(0001) α-rhodium(III) oxide surface, film thickness 9.4 Å by RPBE -> computed minimum direct band gap 0.465 eV; vs observed: bulk Rh2O3 (III, Pbca): band gap = 1.2 eV
(100) monoclinic Hf3C2N surface (C2/m), film thickness 20.5 Å by DFT-PBEsol -> mean NN distance 2.247 angstrom, film thickness t from the outermost nuclear positions 18.34 angstrom, shortest interatomic distance 2.165 angstrom
CdI2-type platinum dioxide, 2D sheet, number of layers: 4 by DFT (LDA) -> m_h* (harmonic average over directions) 1.950 m0
(100) o-hafnium oxide surface (Pca21), film thickness 5.2 Å by optB86b-vdW -> valence band maximum below the vacuum level 7.56 eV
BaMn2P2, (101) thin film, ca. 7 Å thick, outermost phosphorus exchanged for antimony by DFT-PBEsol -> mean NN distance 2.479 angstrom, z_max − z_min of the atomic positions 7.048 angstrom, substituent–host NN distance in the slab 2.504 angstrom
InSn, (010) thin film, parent-cubic {110} orientation, with a thickness of about 10 Å by WC -> work function φ 3.87 eV
monoclinic HSnPO3 (Cc), 2D sheet, layer count 1 by HSE06@PBE -> computed band gap 5.11 eV
orthorhombic CrMnSb2 (Pnnm) by LDA (VWN) -> average DOS within approximately ±0.4 eV of the Fermi level 0.722 states/eV per atom, maximum local spin moment 2.770 μB
tetragonal BaFe2As2 (I4/mmm) by PW91 (remark: doubtful) -> computed band gap 0.00 eV; vs observed: BaFe2As2 (phase not stated): band gap = 0 eV (a metal, no gap)
alpha-magnesium sulfate by MACE-MPA-0 (machine-learned potential) -> mean atomic volume 12.3 Å^3/atom; vs observed: volume = 10.96 Å³/atom (4 K, diffraction)
(110) cubic IrInBi surface (F-43m), film thickness 9.1 Å by DFT-PBEsol -> average DOS within approximately ±0.2 eV of the Fermi level 0.553 states/eV per atom
trigonal InGaS2 (P-3m1), 2D sheet, number of layers: 4 by DFT (LDA) -> valence band maximum below the vacuum level 5.90 eV
double perovskite barium nickel tungstate by PBEsol0 -> computed band gap 4.78 eV; vs observed: band gap = 3.2 eV (powder, UV-visible diffuse reflectance)
(010) monoclinic Na6ZnGe2 surface (C2/m), film thickness 7.8 Å by DFT-PBEsol -> surface energy per unit area 0.47 J/m²
Pd4Al3Ge (R3) by DFT-r2SCAN (remark: doubtful) -> average DOS within approximately ±0.4 eV of the Fermi level 0.209 states/eV per atom
orthorhombic W2RuIrO8 (Cmm2), V_O^0 (site 1 of 4), cell size N_atoms = 24 by DFT-PBEsol -> average outward relaxation of the first-neighbor shell around the defect -0.271 angstrom, largest displacement of a host atom 0.456 angstrom